Computed values

Within GGA-PBEsol, hexagonal nickel monoaluminide (NiAl) [P-6m2] (using the TiAl cell parameters) is found to have an electronic DOS in a window of about ±0.2 eV centered on the Fermi energy of 0.739 states/eV per atom, a mean Fermi velocity ⟨vF⟩ of 3.797 10⁵ m/s, a maximum site-projected spin moment of 0.000 μB, a free-carrier plasma energy averaged over all directions of 4.815 eV, an ab-plane unscreened plasma frequency of 3.988 eV and a free-carrier plasma energy in the c direction of 6.144 eV.

hexagonal Mo3TaN4 [P-6m2] was studied in GGA-PBE, where its electronic DOS in a window of about ±0.2 eV centered on the Fermi energy equals 0.338 states/eV per atom.

tetragonal ordered Ta0.5Nb0.5C [P4/mmm] was studied in optB88-vdW, where its electronic DOS in a window of about ±0.2 eV centered on the Fermi energy equals 0.344 states/eV per atom and its mean Fermi velocity ⟨vF⟩ equals 8.392 10⁵ m/s.

Within r²SCAN, B2 ruthenium aluminide [Pm-3m] is found to have an electronic DOS in a window of about ±0.2 eV centered on the Fermi energy of 0.747 states/eV per atom, a mean Fermi velocity ⟨vF⟩ of 5.859 10⁵ m/s, a free-carrier plasma energy averaged over all directions of 8.004 eV and an orientation-averaged ρλ product of 5.610 10⁻¹⁶ Ω m².

Within r²SCAN, rock-salt zirconium mononitride is found to have an electronic DOS in a window of about ±0.2 eV centered on the Fermi energy of 0.324 states/eV per atom, a mean Fermi velocity ⟨vF⟩ of 10.47 10⁵ m/s, a free-carrier plasma energy averaged over all directions of 8.908 eV and an orientation-averaged ρλ product of 6.685 10⁻¹⁶ Ω m². When ZrN (Fm-3m) is measured, the plasma energy is 7.35 eV (film, 295 K, Drude-Lorentz fit to published optical spectra).

fcc copper (ε_biax = -2.4% in the (001) plane, all other strains zero) was studied in r²SCAN, where its electronic DOS in a window of about ±0.2 eV centered on the Fermi energy equals 0.277 states/eV per atom, its mean Fermi velocity ⟨vF⟩ equals 11.54 10⁵ m/s, its free-carrier plasma energy averaged over all directions equals 9.487 eV, its ab-plane unscreened plasma frequency equals 9.481 eV, its free-carrier plasma energy in the c direction equals 9.499 eV and its orientation-averaged ρλ product equals 6.350 10⁻¹⁶ Ω m². When unstrained Cu (Fm-3m) is measured, the plasma energy is 9.3 eV (optical constants) and the plasma energy is 8.8 eV (by fitting optical data).

Within r²SCAN, tetragonal dinickel boride (Ni2B) [I4/mcm] is found to have an electronic DOS in a window of about ±0.2 eV centered on the Fermi energy of 0.575 states/eV per atom.

hexagonal diamond tin [P6_3/mmc] was studied in GGA-PBEsol (remark: doubtful), where its electronic DOS in a window of about ±0.2 eV centered on the Fermi energy equals 0.052 states/eV per atom.

Within GGA-PBEsol, Co2ScSi2 [I4/mmm] is found to have an electronic DOS in a window of about ±0.2 eV centered on the Fermi energy of 0.512 states/eV per atom, a Hill shear modulus of 96.60 GPa, a modulus of elasticity (Hill average) of 243.9 GPa, a C11 of 270.0 GPa, a C12 of 125.1 GPa and a C13 of 113.0 GPa.

Within GGA-PBE, tetragonal NbSiAs [P4/nmm] (4 GPa) is found to have an electronic DOS in a window of about ±0.2 eV centered on the Fermi energy of 0.199 states/eV per atom.

Within r²SCAN, cubic Cu3Pt [Pm-3m] (biaxially strained by -0.75% in the (111) plane) is found to have an electronic DOS in a window of about ±0.2 eV centered on the Fermi energy of 0.419 states/eV per atom, a mean Fermi velocity ⟨vF⟩ of 5.669 10⁵ m/s, a free-carrier plasma energy averaged over all directions of 6.840 eV, an ab-plane unscreened plasma frequency of 6.944 eV, a free-carrier plasma energy in the c direction of 6.627 eV and an orientation-averaged ρλ product of 8.817 10⁻¹⁶ Ω m².

rhombohedral GaInNSb [R3m] was studied in vdW-DF-cx, where its electronic DOS in a window of about ±0.2 eV centered on the Fermi energy equals 0.209 states/eV per atom.